Crystal	Symmetry	Case	experiment	Method	Remark	Result
TiMo2Si6	C222	(001) surface, 19.4 Å film	-	PET-MAD-S 1.6 (machine-learned potential)	-	surface energy per unit area 2.01 J/m^2
monoclinic Mo2SSe3	Cm	-	-	HSE06@PBE	-	theoretical VBM–CBM gap 1.16 eV
rhombohedral ReSTe	R3m	2D slab, 2L	-	rev-vdW-DF2	-	cleavage energy Ecl 0.55 J/m^2
trigonal TlAlPAs	P3m1	(11-20)-oriented surface, thickness t = 4.1 Å	-	optB88-vdW	-	ionization energy 5.85 eV
hexagonal InGaS2	P63mc	-	-	optB88-vdW	-	theoretical VBM–CBM gap 0.90 eV
trigonal InGaSe2	P-3m1	2D slab, 3L	-	revPBE+D3(BJ)	-	theoretical VBM–CBM gap 0.98 eV
orthorhombic YInSc2N4	Pmm2	-	-	DFT (LDA)	-	harmonic mean of the directional hole effective masses 0.370 m_e; G_VRH 130.6 GPa; modulus of elasticity (Hill average) 322.4 GPa; maximum zone-centre vibrational frequency of the computational cell 605.4 cm-1; enthalpy of mixing ΔH_mix from the Pmmn end members YScN2 and InScN2 8.395 meV atom⁻¹; Poisson's ratio (Voigt–Reuss–Hill average) 0.234
tetragonal Pt5Au3	I4/mmm	Pd at the Au position (Pd_Au) (next to 4 Au and 8 Pt), on 1 of 12 sublattice sites	-	LDA (VWN)	-	DOS near EF (about ±0.4 eV) 0.996 states/eV per atom
trigonal TiW3Fe8	P3m1	-	-	PET-OMat-S (machine-learned potential)	-	G_VRH 91.14 GPa; modulus of elasticity (Hill average) 233.2 GPa; stiffness matrix element C11 311.0 GPa; stiffness matrix element C12 110.5 GPa; stiffness matrix element C13 112.6 GPa; stiffness matrix element C33 294.1 GPa
cubic Pd	Fm-3m	(111)-oriented surface, thickness t = 6.8 Å	-	DFT-PBE	-	average nearest-neighbor distance ⟨dNN⟩ 2.787 Å; film thickness t from the outermost nuclear positions 4.559 Å; minimum interatomic distance 2.787 Å
monoclinic MgZn3S3Se	Cm	(010)-oriented surface, thickness t = 5.8 Å	-	PBE+D3	doubtful: it includes the strain energy of another functional's geometry	surface energy per unit area 0.69 J/m^2
cubic TaC	-	(110)-oriented surface, thickness t = 6.3 Å	TaC (Fm-3m): work function = 4.38 eV	DFT-PBEsol	-	electron work function 4.27 eV
tetragonal CuCr2Se4	I41/amd	Co at the Cr position (Co_Cr), on 1 of 8 sublattice sites	-	DFT-r2SCAN	-	DOS near EF (about ±0.4 eV) 0.302 states/eV per atom; spin polarization P close to the Fermi level 43.79 %; total magnetic moment per cell 18.12 μB; largest local spin magnetic moment μ_spin 2.748 μB
monoclinic In2Ga3ScN6	Pm	-	-	GFN1-xTB (tight binding)	-	mean atomic volume 13.2 Å³ per atom
WZ InP	-	(10-10)-oriented surface, thickness t = 7.3 Å	InP (P63mc): band gap = 1.42 eV (nanostructure, 300 K, photoluminescence)	DFT-PBE	-	theoretical VBM–CBM gap 1.17 eV
hcp Ag	P63/mmc	(0001)-oriented surface, thickness t = 7.2 Å	-	DFT-PBE	-	average nearest-neighbor distance ⟨dNN⟩ 2.918 Å; film thickness t from the outermost nuclear positions 4.748 Å; minimum interatomic distance 2.918 Å
rhombohedral Ti4CN3	R-3m	O at the N position (O_N) (site 2 of 2), 16.7% O-doped	-	WC	-	DOS near EF (about ±0.4 eV) 0.429 states/eV per atom
graphite (C)	P63/mmc	2D slab, 3L	C (graphene, P63/mmc): work function = 4.6 eV (monolayer)	rev-vdW-DF2	doubtful	electron work function 4.46 eV
monoclinic CoPtNi	P2/m	(001)-oriented surface, thickness t = 6.4 Å	-	PET-OMat-S (machine-learned potential)	-	surface energy per unit area 1.43 J/m^2
Ti2CN	R-3m	(11-20) surface, 4.5 Å film	-	vdW-DF	doubtful: it includes the strain energy of another functional's geometry	surface energy per unit area 3.31 J/m^2
trigonal Sc2InAl3N6	P3m1	-	-	DFT-PBE	-	mean atomic volume 12.8 Å³ per atom
trigonal NbW2CN2	P3m1	Hf at the Nb position (Hf_Nb), on 1 of 4 sublattice sites	-	DFT-PBE	-	ΔE_sub -0.55 eV
orthorhombic MgZnO2	Cmmm	(100)-oriented surface, thickness t = 11.8 Å	-	DFT-PBE	-	average nearest-neighbor distance ⟨dNN⟩ 1.935 Å; film thickness t from the outermost nuclear positions 10.79 Å; minimum interatomic distance 1.911 Å
marcasite FeTe2	-	(001)-oriented surface, thickness t = 9.6 Å	-	optB88-vdW	-	magnetic moment 0.27 μB/atom